sodium gallate (R-3m) | LDA | calculated smallest direct gap: 3.259 eV
NiAs-type BaO (P63/mmc), -2.4% uniaxial strain along [1-100] | PBEsol | calculated smallest direct gap: 2.418 eV; vs measured: unstrained BaO (NaCl type, Fm-3m): smallest direct gap 3.98 eV (single crystal, 2 K, direct gap at X point)
3C-silicon carbide | PBE+D3 | calculated smallest direct gap: 4.552 eV; vs measured: smallest direct gap 6.0 eV (3C, 298 K)
gallium aluminum nitride (GaAlN2) (R3m) | HSE06@PBE | calculated smallest direct gap: 3.802 eV
SnGeSeTe (R3m), +2% uniaxial strain along [0001] | HSE06@PBE | calculated smallest direct gap: 0.710 eV
cubic perovskite calcium titanium oxide | r2SCAN | calculated smallest direct gap: 2.794 eV; vs measured: CaTiO3 (orthorhombic perovskite, Pnma): smallest direct gap 3.5 eV (Gamma-Gamma, approximate)
Al3As2Sb (P3m1), on the lattice of Al3P2Sb | HSEsol | calculated smallest direct gap: 1.778 eV
Ga3AlB4N4P4 (P-6m2), +2% biaxial strain in the (0001) plane | optB88-vdW | calculated smallest direct gap: 0.512 eV
SiGeC2 (P-6m2), -2.25% biaxial strain in the (10-10) plane | HSE06 | calculated smallest direct gap: 2.168 eV
CsPbClI2 (Pmmm) | GW (G0W0 from PBE) | calculated smallest direct gap: 3.572 eV
SiSn (P-6m2) | HSE06@PBE | calculated smallest direct gap: 0.756 eV
CdZnSSe (Pmm2), at 1.5 GPa | GW (G0W0 from PBE) | calculated smallest direct gap: 1.892 eV; vs measured: Cd0.5Zn0.5S0.5Se0.5 (wurtzite, P63mc): band gap 2.43 eV (film, 300 K, optical transmission)
Ge5Si7 (Cm), -1% biaxial strain in the (001) plane | PBE | calculated smallest direct gap: 0.777 eV
Zn3HgS2Se2 (Cm), +1.5% uniaxial strain along [100] | HSE06@PBE | calculated smallest direct gap: 1.331 eV
normal spinel magnesium orthotitanate (Fd-3m), at 5 GPa | GLLB-SC | calculated smallest direct gap: 7.239 eV
titanium zirconium tin oxide (Ti2ZrSnO8) (I-4), -1.2% uniaxial strain along [001] | PBE | calculated smallest direct gap: 2.368 eV
GeSi5N8 (Pm), -1.6% biaxial strain in the (001) plane | GFN1-xTB (tight binding) | calculated smallest direct gap: 4.184 eV
LaNbO4 (P-4m2) | HSE06 | calculated smallest direct gap: 3.453 eV; vs measured: LaNbO4 (monoclinic fergusonite, C2/c): band gap 4.35 eV (powder, UV-vis diffuse reflectance)
HfZr3O8 (Amm2), +1.5% biaxial strain in the (001) plane, other dimensions held | HSE06@PBE | calculated smallest direct gap: 6.038 eV
AlGaAsSb (P3m1), +2% biaxial strain in the (0001) plane, other dimensions held | mBJ | calculated smallest direct gap: 0.788 eV
MoSe2, sheet, +1.5% biaxial strain in its plane | MS2 | calculated smallest direct gap: 1.375 eV
NbS2Br2, nanosheet | HSE06@PBE | calculated smallest direct gap: 2.565 eV
HgCl (I4/mmm), +2% biaxial strain in the (100) plane, other dimensions held | PBEsol+D3(BJ) | calculated smallest direct gap: 2.834 eV
gold aluminum molybdenum oxide (AuAlMo2O8) (P2) | PBE | calculated smallest direct gap: 0.566 eV
3R-MoS2 (R3m) | PBE | calculated smallest direct gap: 1.789 eV
MgZnO2 (P4/mmm) | revPBE | calculated smallest direct gap: 2.966 eV; vs measured: MgZnO2 (alloy, P63mc): band gap 4.5 eV (film)
Na2K2H4SeS3 (Cm), +6.75% shear strain between [100] and [010] | LDA | calculated smallest direct gap: 2.548 eV
Zn4S2SeTe (P3m1) | GW (G0W0 from PBE) | calculated smallest direct gap: 0.968 eV
Sr2HfSnO6 (I4/m), on the lattice of Sr2TiSnO6 | r2SCAN | calculated smallest direct gap: 5.691 eV
TiHf2GeO8 (Cm) | r2SCAN | calculated smallest direct gap: 3.488 eV
cesium rubidium lead iodide (CsRbPb2I6) (P4/mmm), at 3 GPa | RPBE | calculated smallest direct gap: 0.843 eV
HgCdSSe (R3m) | HSE06 | calculated smallest direct gap: 0.789 eV